First-principles data

Q: What does PET-OMAD-S (machine-learned potential) give for monoclinic ordered Hg0.5Mg0.5S (Cm, No. 8)?
A: The ΔH_f is -0.80 eV per atom.

Q: What does GGA-PBEsol give for monoclinic TaVO5 (P2/m, No. 10) (at 10 GPa)?
A: The longest O–neighbour distance in the first coordination sphere is 2.037 Å and the relative change in volume ΔV/V_0 is -7.674 %.

Q: What does GGA-PBE give for BaTiO3 (Amm2) (+1% biaxial strain in the (001) plane)?
A: The minimum optical phonon frequency ω_min at the Γ point (imaginary modes negative) is -143.6 cm⁻¹, the mean electronic dielectric constant ε_∞ is 5.530 and the long-wavelength refractive index n_∞ averaged over polarisation directions is 2.352.
In experiments on unstrained BaTiO3 (orthorhombic, Amm2), the refractive index is 2.395 (at 589 nm, least principal value). In experiments on unstrained BaTiO3 (tetragonal perovskite, P4mm), the electronic permittivity is 5.3 (single crystal, ellipsometry).

Q: What does DFT-LDA give for B2 W0.5Mo0.5?
A: The mean atomic volume is 15.2 Å^3/atom.